Simulation summary

According to PBEsol, the point defect Pb_Sn (next to 6 Au) in Au-In-Sn compound Au5InSn6 (space group C2/m) (doped with 8.33% lead) has a lattice constant a of 23.10 Å, a lattice constant b of 4.426 Å, a lattice constant c of 5.558 Å, a mean distance from the doped site to its 6 nearest neighbours of 2.962 Å and a change in volume per atom of 0.829 %. Experiment gives bulk InP (sphalerite, F-43m) a band gap of 1.3 eV. According to HSE06@PBE, the (110) surface of zinc-blende InP (space group F-43m) (6.2 Å film) has a calculated smallest direct gap of 1.744 eV. According to AM05, the point defect Ni_Co in Fe-Co compound Fe5Co3 (space group Im-3m) (1/12 substitution) (remark: doubtful: it includes the strain energy of another functional's geometry) has a substitution energy of 0.31 eV. When PbCO3 (Pnma) is measured, a = 6.141, b = 5.179, c = 8.492 Å (diffraction, on the paper's own axes) and the density is 6.5 g/cm³ (cerussite, specific gravity). At the PBEsol level, cerussite (lead carbonate) shows a lattice constant a of 6.068 Å, a lattice constant b of 5.156 Å, a lattice constant c of 8.479 Å, a density of 6.690 g/cm³, a mean distance to the nearest neighbour of 1.550 Å and a shortest distance between two atoms of 1.294 Å. At the rigid-ion Morse (force field) level, Ba2SrCaTi4O12 (space group I4/mmm) shows a bulk modulus of 167 GPa. At the TPSS level, monoclinic InGaO3 (space group C2/m) (remark: doubtful) shows a hole mass (harmonic mean over directions) of 0.625 m_e. According to PBE, the Zr-Al compound ZrAl (space group P4/mmm) has a density of states within about 0.4 eV of the Fermi level of 0.721 states/eV per atom, a Drude plasma energy (mean over directions) of 5.249 eV, a Drude plasma energy (in the basal plane) of 5.536 eV, a Drude plasma energy (along c) of 4.621 eV, a resistivity times mean free path, ρλ (mean over directions) of 9.758 10⁻¹⁶ Ω m² and a resistivity times mean free path, ρλ (in the basal plane) of 8.671 10⁻¹⁶ Ω m². According to PBE+D3(BJ), the point defect P_Se (site 3 of 4) in W3MoSe4Te4 (space group P3m1) (1/12 substitution) has a lattice constant a of 3.390 Å, a lattice constant c of 26.20 Å, a mean distance from the doped site to its 3 nearest neighbours of 2.428 Å and a change in volume per atom of -1.047 %. According to SevenNet-l3i5 (machine-learned potential), the point defect Ge_i× in TiGeSb (space group P4/nmm) (24 atoms per supercell, pure elements as reference) has a defect formation energy of 2.92 eV. At the LDA level, the (11-20) surface of PbSnSSe (space group R3m) (8.5 Å slab) shows an electron affinity of 3.83 eV. At the HSE06@PBE level, a two-dimensional (2D) nanosheet of P-gold(I) bromide (3L) shows a calculated smallest direct gap of 2.483 eV. At the PBE level, the (111) surface of L12 Fe3Pd (space group Pm-3m) (6.5 Å slab) shows a surface energy of 1.83 J/m2. At the PBEsol level, the point defect Nb_Hf (site 2 of 2) in hafnium titanium carbide Hf3TiC4 (space group P-1) (1/12 substitution) shows a lattice constant a of 3.205 Å, a lattice constant b of 5.539 Å, a lattice constant c of 5.541 Å, a mean distance from the doped site to its 6 nearest neighbours of 2.248 Å and a change in volume per atom of -0.726 %. When TaCo3 (R-3m) is measured, the volume is 12.21 Å³/atom (diffraction). According to EAM (force field), the Ta-Co compound TaCo3 (space group R-3m) has a volume of 12.3 Å³/atom. At the PBEsol level, the (10-10) surface of diniobium carbide (space group P-3m1) (8.1 Å slab) shows a surface energy of 3.36 J/m2. According to GFN1-xTB (tight binding), Nb2SSe3 (space group P3m1) has a density of states within about 0.4 eV of the Fermi level of 1.063 states/eV per atom. At the LDA level, a neutral Si-on-Fe antisite (next to 6 Fe, 1 Ge and 6 Si) in Fe4Si3Ge (space group R3) (32-atom cell) shows a net spin moment of the cell of 1.926 μB and a largest spin moment on one atom of 0.266 μB. In experiments on AlGaO3 (alloy, R-3c), the band gap is 6.45 eV (film, XPS energy-loss onset). At the HSE06@PBE level, the (0001) surface of aluminum gallium oxide AlGaO3 (space group R-3) (17.7 Å slab) shows a calculated band gap of 5.60 eV. At the PW91 level, the (11-20) surface of delta-AuSn (space group P63/mmc) (6.5 Å slab) shows a density of states within about 0.2 eV of the Fermi level of 0.692 states/eV per atom. According to PBEsol, a neutral La-on-Y antisite in LaYNi2C4 (space group Pmm2) (32-atom cell, from the pure elements) (remark: doubtful: it includes the strain energy of another functional's geometry) has a defect formation energy of 0.13 eV. As measured, Ga2O3 (C2/m) has a band gap of 4.9 eV (direct). According to PBE+D3(BJ), gallium oxide (space group Pbcn) has a calculated band gap of 2.13 eV. At the PBEsol level, the point defect Sb_Ge (10-fold site) in molybdenum digermanide (space group Pnma) (doped with 6.25% antimony) shows a density of states within about 0.4 eV of the Fermi level of 0.161 states/eV per atom. At the PBEsol level, the (110) surface of cobalt nickel cadmium germanide CoNiCdGe (space group P4mm) (6.0 Å slab) shows a work function of 4.59 eV. At the PBE level, the (010) surface of lanthanum yttrium oxide LaY3O6 (space group Cm) (5.5 Å slab) shows an ionization energy of 3.84 eV.